Within LDA, Heusler-type Mn<sub>3</sub>Si (uniaxially strained by +1% along [111]) is found to have an average volume per atom of 10 A^3/atom. As measured, unstrained Mn3Si (Fm-3m) has a volume of 11.67 Å³/atom (diffraction).